GaSbTe3, sheet
functional: r2SCAN
density of states within about 0.2 eV of the Fermi energy: 0.381 states/eV per atom

hexagonal Co6MoTa in P-6m2
functional: SCAN
density of states within about 0.2 eV of the Fermi energy: 0.862 states/eV per atom

orthorhombic SnTi2Ba3O9 in Cmmm
functional: PBE
enthalpy of formation: -2.8 eV atom⁻¹

KMoAl2F6 in Fm-3m
functional: PBE
cell volume per atom: 19 Å³/atom

cubic spinel Rh2NiO4
functional: PBEsol
remark: not the ground state
net spin moment: 0.0 μ_B/atom

PbCoAsO5 in C2/m
functional: PBE+U
unit-cell edge length a: 11.96 Å
b: 5.863 Å
lattice parameter c: 7.804 Å
lattice angle β of the conventional cell: 116.9 °

monoclinic Ti3ZrSi3Ge in Pm, biaxially strained by +2.4% in the (001) plane, cell otherwise fixed
functional: PBEsol
density of states within about 0.2 eV of the Fermi energy: 0.312 states/eV per atom
energy relative to the unstrained structure: 18.62 meV atom⁻¹
half-trace of the in-plane stress tensor (compression negative): 7.722 GPa

trigonal RuZrHfPb3O9 in P3m1
functional: MACE-MPA-0 (machine-learned potential)
enthalpy of formation: -2.1 eV atom⁻¹

LuIn3 in Pm-3m, -3.6% biaxial strain in the (001) plane
functional: rev-vdW-DF2
remark: doubtful
Fermi velocity averaged over the Fermi surface: 6.816 10⁵ m/s

BiSbS3 in C2
functional: PBEsol
harmonic average of the effective mass of holes over crystal directions: 0.623 mₑ

trigonal BiSbTe3 in P3m1, +3% uniaxial strain parallel to [11-20]
functional: MACE-MPA-0+D3(BJ) (machine-learned potential)
energy relative to the unstrained structure: 3.257 meV atom⁻¹
uniaxial stress σ (positive in tension): 1.053 GPa

rhombohedral Bi2Te2Se in R-3m, -1.5% equibiaxial strain in (0001)
functional: GFN1-xTB (tight binding)
energy relative to the unstrained structure: 1.978 meV atom⁻¹
half-trace of the in-plane stress tensor (compression negative): -0.750 GPa

rhombohedral ordered AlSe0.5S0.5 in R3m, +2.4% equibiaxial strain in (0001)
functional: r2SCAN+rVV10
cell volume per atom: 24 Å³/atom

rhombohedral Pb2Co3 in R-3m
functional: LDA
computed band gap: 0.0 eV

orthorhombic Co2Mo2TiSi3 in Cmcm, at 4 gigapascals
functional: PBE
density of states within about 0.4 eV of the Fermi energy: 0.510 states/eV per atom

corundum-type V2O3, collinear AFM, moments changing sign from one (10-10) plane to the next
functional: WC
remark: doubtful: it includes the strain energy of another functional's geometry
energy difference E − E_FM (reference initialized as FM): 19.99 meV per V atom

triclinic Hf3Se2S4 in P-1
functional: PBE+D3(BJ)
cell volume per atom: 23 Å³/atom

zinc-blende ZnS in F-43m, -2.4% uniaxial strain along [110], other dimensions held
functional: r2SCAN
computed direct band gap: 2.760 eV
measured: unstrained ZnS (zinc blende, F-43m): band gap 3.7 eV

α-Ga2O3 in R-3c, uniaxial ε_[1-100] = +1.5%, ε_⊥ = 0
functional: HSE06@PBE
computed direct band gap: 4.377 eV
measured: unstrained Ga2O3 (corundum, R-3c): smallest direct gap 5.32 eV

VSnSe4 in P2/m, -3% uniaxial strain along [010]
functional: rVV10
cell volume per atom: 24 Å³/atom

hexagonal Cu3S2Se in P-6m2, -1.2% uniaxial strain parallel to [0001]
functional: SevenNet-l3i5 (machine-learned potential)
cell volume per atom: 18 Å³/atom

rhombohedral Hf2CN in R-3m, -0.5% uniaxial strain parallel to [100]
functional: CHGNet 0.3.0 (machine-learned potential)
energy relative to the unstrained structure: 0.238 meV atom⁻¹
uniaxial stress σ (positive in tension): -1.164 GPa

orthorhombic ordered In0.4Al0.6P in Imm2
functional: PBEsol
harmonic average of the effective mass of holes over crystal directions: 0.421 mₑ

monoclinic GaAlIn2O6 in Cm, biaxially strained by +1.5% in the (001) plane, cell otherwise fixed
functional: MACE-MPA-0 (machine-learned potential)
energy relative to the unstrained structure: 5.273 meV atom⁻¹
half-trace of the in-plane stress tensor (compression negative): 4.331 GPa

monoclinic Sn4Au2NiCo in C2/m, -3% equibiaxial strain in (001)
functional: PBEsol
cell volume per atom: 19 Å³/atom

InF3 in R-3c
functional: AM05
electron band mass: 0.49 mₑ

Sb2Ge3O9, sheet, uniaxially strained in-plane by +1.5%, normal to a shortest lattice vector, remaining dimensions unchanged
functional: r2SCAN
energy relative to the unstrained structure: 0.316 meV atom⁻¹
uniaxial membrane stress (negative in compression): 0.334 N/m

Lu3In2P5 in C2/m
functional: LDA
enthalpy of formation: -0.9 eV atom⁻¹

HAlO2, sheet, +1.2% in-plane uniaxial strain perpendicular to the shortest lattice vector
functional: PBE
ionization potential (IP): 5.8 eV

simple cubic Sn, starting from the Pm-3m structure
functional: PET-OMat-S (machine-learned potential)
cell volume per atom: 29 Å³/atom
measured: Sn (I41/amd): volume 27.06 Å³/atom (298 K, diffraction)

CdZn2HgSe2Te2 in Cmm2
functional: HSE06@PBE
computed band gap: 0.9 eV

Hf2NP in R-3m
functional: PET-OMat-S (machine-learned potential)
min. optical phonon freq. at Γ (imag. as negative): 110.3 cm-1